According to rSCAN, Pb5S2Se3 (No. 12) has a calculated widest gap near the Fermi level of 0.659 eV and a calculated gap between filled and empty levels of 0.659 eV. At the DFT (PBEsol) level, Ir2AlGa (No. 123) shows a density of states within about 0.4 eV of the Fermi level of 0.282 states/eV per atom and a highest zone-centre vibration of the computed cell of 320.2 cm⁻¹. According to PBE+D3, a neutral bismuth vacancy defect in BiSeBr (No. 62) (24-atom cell) has a calculated widest gap near the Fermi level of 0.787 eV and a calculated gap between filled and empty levels of 0.000 eV. As measured, undoped BiSeBr (Pnma) has a band gap of 1.5 eV (experimental value quoted from Springer Materials). According to DFT (PBE), a zinc substitutional on indium in CuPt-ordered InAlP2 (1 in 7) has a substitution energy of 0.53 eV. At the DFT (PBE) level, a sheet of NbSe2 (P63/mmc) (4 layers) shows a density of states within about 0.2 eV of the Fermi level of 0.885 states/eV per atom. At the DFT (LDA) level, 3C-GaP shows a longitudinal speed of sound in a polycrystal of 6.240 km/s, a transverse speed of sound in a polycrystal of 3.647 km/s and an elastic Debye temperature of 445.7 K. In experiments on it, the longitudinal speed of sound is 6.32 km/s (298 K), the transverse speed of sound is 3.75 km/s and the Debye temperature is 460 K (zincblende, 300 K). According to DFT (PBE), TiMo (No. 65) has a density of states within about 0.2 eV of the Fermi level of 1.223 states/eV per atom and a mean Fermi velocity of 4.360 10⁵ m/s. At the DFT (PBEsol) level, the (11-20) surface of Y2ScAlN4 (R3m) (8.1 Å film) shows an ionization potential of 3.08 eV.